Simulation summary

r²SCAN predicts that a (10-11) slab of Sc2SnC MAX phase has a surface energy per unit area of 1.34 J m-2.
r²SCAN predicts that Rb2TiO3 (space group Cmce) has a ΔH_f of -2.63 eV per atom.
r²SCAN predicts that a (170) slab of Nb2B3 (space group Cmcm) has a surface energy per unit area of 2.67 J m-2.
r²SCAN gives Li4EuIn (space group F-43m) a ρ_calc of 3.77 g/cm3, an energy relative to the most stable decomposition products of 16 meV atom⁻¹, a cohesive energy of 2.03 eV per atom and a DOS at E_F of 0.41 per eV per atom.
r2SCAN+U gives ZnMn23F48 (space group P1) an average volume per atom of 12.9 Å3/atom.
HSE gives Ag2HgGeTe2Se2 (space group C2) a calculated bandgap of 0.56 eV.
r2SCANh gives Mg32C15P (space group Im-3m) a magnetic moment of 0.00 μB per atom.
r2SCAN+rVV10 predicts that the (110) surface of ZnIn2GeN4 (space group I-42m) (remark: from the mean of two faces 0.9 eV apart) has an electron affinity χ from a semilocal functional of 5.02 eV and an E_vac − E_VBM (semilocal DFT) of 5.78 eV.
r²SCAN predicts that a (20-21) slab of HfTa3C2 (space group P-3m1) has a surface energy per unit area of 2.47 J m-2.
DD-r2SCANH with spin-orbit coupling predicts that Zr2N2Se (space group P63/mmc) has a calculated bandgap of 1.21 eV.
r2SCAN+rVV10 gives PbSnTeSe (space group R3m) a magnetic moment of 0.00 μB per atom.
r²SCAN predicts that Er3PdSn3 (space group C2/m) has a bulk modulus B_0 of 82 GPa.
HSE predicts that CaY2Te4 (space group C2/m) has a calculated bandgap of 1.53 eV.
the study of adsorption in HSE06 (starting from r2SCAN's structures) predicts that the (010) surface of WMo (space group Cmmm) has a CO adsorption energy (HSE06) of -2.094 eV.
a hydrogen-like model (on r2SCAN's band mass) predicts that a Ga_Zn center in ordered Cd0.5Zn0.5SnAs2 (space group I-4) (remark: a hydrogen-like estimate) has a HSE06 donor charge transition level below the conduction band minimum of 0.00 eV and a HSE06 ionization energy of the deepest defect level, measured from the nearer band edge of 0.00 eV.
DD-r2SCANH predicts that pyrochlore Er2Ti2O7 (remark: 4f levels left out) has a calculated bandgap of 4.95 eV.
the study of a defect (r2SCAN+rVV10, against HSE06's band edges) gives a Se_i center in In2Te5(I) an E_f(defect) at E_F = (E_V + E_C)/2 for the most favorable chemical potentials of 1.05 eV and a formation energy of the interstitial with the Fermi level at midgap, referenced to the pure element of 0.64 eV.
HSE predicts that Y2Te4O11 (space group C2/c) has an average volume per atom of 14.7 Å3/atom.
r²SCAN gives a (11-20) slab of PrPd3Zn2 (space group P6/mmm) a surface energy per unit area of 1.36 J m-2.
r²SCAN predicts that Mn3Ni2RhP3 (space group Amm2) has a magnetic moment of 0.00 μB per atom.
DFT-LDA predicts that Cr2AlC MAX phase (space group P63/mmc) has a magnetic moment of 0.00 μB per atom.
HSE predicts that Sb2Se2S (space group Pnma) has a calculated direct gap E_g^dir of 1.49 eV. In experiments on Sb2Se2S (alloy, Pnma), the band gap is 1.25 eV (nanostructure, optical absorption).
r2SCAN+rVV10 predicts that LiBiTe2 (space group R-3m) has a bulk modulus B_0 of 34 GPa.
r²SCAN gives a (021) slab of SrCaInN (space group Cmcm) a WF of 3.21 eV.
r2SCANh predicts that GaGeSe (space group R-3m) has a magnetic moment of 0.00 μB per atom.
RPBE gives the (101) surface of ZrIn (space group P4/mmm) a hydrogen adsorption energy calculated with the RPBE functional of -0.59 eV, an E_ads of OH (RPBE) of -1.40 eV and a H adsorption energy minus OH adsorption energy (RPBE) of 0.82 eV.
r²SCAN predicts that ScNi5 (space group P6/mmm) has a magnetic moment of 0.32 μB per atom.
r²SCAN gives a (100) slab of YIrAl (space group Pnma) a surface energy per unit area of 1.53 J m-2.
r2SCAN+U gives La2MgNiO6 (space group R-3) a surface oxygen vacancy formation energy of 0.44 eV.
r²SCAN predicts that SrBi2O(BO3)2 (space group P63/m) has a ρ_calc of 6.79 g/cm3, an energy relative to the most stable decomposition products of -1 meV atom⁻¹ and a cohesive energy of 5.46 eV per atom.
r²SCAN gives ZrNb2C2 (space group R-3m) a shear modulus of 133 GPa and an E of 333 GPa.
r²SCAN predicts that Hf4AlAs (space group I422) has an average volume per atom of 19.4 Å3/atom.